Compound  Space group  Method  Result  observed
Rb2Cu2PaTe4  C2/m  r2SCAN+rVV10  maximum spin moment within an atomic sphere 1.07 μ_B  -
Sr2MnTiO6  P4/mmm  r2SCAN+U  maximum spin moment within an atomic sphere 2.53 μ_B  -
K2Sc2US6  C2/m  r2SCAN+rVV10  maximum spin moment within an atomic sphere 1.88 μ_B  -
LaMnInSe3  Cmcm  r2SCAN+rVV10  maximum spin moment within an atomic sphere 4.13 μ_B  -
LuMn6Sn6  P6/mmm  DFT-r2SCAN  maximum spin moment within an atomic sphere 3.61 μ_B; altermagnetic stabilisation energy, min E_other − min EAM -90 meV per magnetic atom  ordered moment = 2.15 μB (for Mn, 2 K, neutron diffraction)
GdSbO4  P2_1/c  DFT-r2SCAN  maximum spin moment within an atomic sphere 6.85 μ_B; altermagnetic stabilisation energy, min E_other − min EAM -0.1 meV per magnetic atom  -
Ra2CaNpO6  C2/m  r2SCAN+U  maximum spin moment within an atomic sphere 1.05 μ_B  -
Y2MnPd3Si4  P-4m2  DFT-r2SCAN  maximum spin moment within an atomic sphere 3.55 μ_B  -
U2Pd2In  P4/mbm  DFT-r2SCAN  maximum spin moment within an atomic sphere 2.38 μ_B; mean spin splitting ⟨ΔEs⟩ of the filled bands (topmost 1 eV) 0.036 eV; average spin splitting in the lowest 1 eV of unoccupied states 0.063 eV; largest transport spin polarization 10 %  ordered moment = 1.6 μB (for U, 10 K, neutron diffraction)
FeSc2SnO6  P1  r2SCAN+U  maximum spin moment within an atomic sphere 3.42 μ_B  -
SrFeAlO4  I-4  r2SCAN+U  maximum spin moment within an atomic sphere 3.73 μ_B  -
NpO3  I4/mcm  r2SCAN+U  maximum spin moment within an atomic sphere 0.95 μ_B; mean spin splitting ⟨ΔEs⟩ of the filled bands (topmost 1 eV) 0.047 eV; average spin splitting in the lowest 1 eV of unoccupied states 0.066 eV; altermagnetic stabilisation energy, min E_other − min EAM 4.4 meV per magnetic atom  -
TlSr2YCu2O7  P4/mmm  r2SCAN+U  maximum spin moment within an atomic sphere 0.59 μ_B  -
GdPt3  Pm-3m  DFT-r2SCAN  maximum spin moment within an atomic sphere 7.01 μ_B  -
La3MnIn3Ge2  P-62m  DFT-r2SCAN  maximum spin moment within an atomic sphere 3.93 μ_B  -
PdTiF6  R-3  DFT-r2SCAN  maximum spin moment within an atomic sphere 1.45 μ_B  -
ScTiO3  R-3  r2SCAN+U  maximum spin moment within an atomic sphere 0.67 μ_B  -
TlSr2Cu2AmO7  Pmm2  r2SCAN+U  maximum spin moment within an atomic sphere 5.43 μ_B  -
V2Br5Cl  P1  r2SCAN+U+rVV10  maximum spin moment within an atomic sphere 1.77 μ_B  -
Ta2Cr4C3As3  C2/c  DFT-r2SCAN  maximum spin moment within an atomic sphere 2.21 μ_B; altermagnetic stabilisation energy, min E_other − min EAM -35 meV per magnetic atom  -
Zr2Mn3Ru  Cmcm  DFT-r2SCAN  maximum spin moment within an atomic sphere 3.20 μ_B; altermagnetic stabilisation energy, min E_other − min EAM -25 meV per magnetic atom  -
Y2Co2Al  C2/c  DFT-r2SCAN  maximum spin moment within an atomic sphere 1.04 μ_B; altermagnetic stabilisation energy, min E_other − min EAM -6.7 meV per magnetic atom  -
MgVB14  Imma  DFT-r2SCAN  maximum spin moment within an atomic sphere 1.37 μ_B; altermagnetic stabilisation energy, min E_other − min EAM -23 meV per magnetic atom  -
CeAuSb2  P4/nmm  r2SCAN+rVV10  maximum spin moment within an atomic sphere 0.93 μ_B  ordered moment = 1.8 μB (for Ce, give or take 0.2, the amplitude of a sinusoidal spin-density wave, at 2 K, by neutron diffraction, on a single crystal)
W2RuB2  Immm  DFT-r2SCAN  maximum spin moment within an atomic sphere 0.25 μ_B  -
Rb2VCl5  Fmm2  r2SCAN+U+rVV10  maximum spin moment within an atomic sphere 1.67 μ_B  -
NaAg2GaF8  C2/m  DFT-r2SCAN  maximum spin moment within an atomic sphere 0.55 μ_B  -
ScFeNiGe2  I-4m2  DFT-r2SCAN  maximum spin moment within an atomic sphere 2.56 μ_B  -
LiFeV(PO4)2(OH)2  P1  r2SCAN+U  maximum spin moment within an atomic sphere 4.01 μ_B  -
K2UGeTe4  P2/m  r2SCAN+rVV10  maximum spin moment within an atomic sphere 2.15 μ_B  -
SrLaMnTiO6  Pc  r2SCAN+U  maximum spin moment within an atomic sphere 3.27 μ_B; altermagnetic stabilisation energy, min E_other − min EAM -0.4 meV per magnetic atom  -
β-NaVO(PO4)  -  r2SCAN+U  maximum spin moment within an atomic sphere 0.73 μ_B; altermagnetic stabilisation energy, min E_other − min EAM -3.3 meV per magnetic atom  -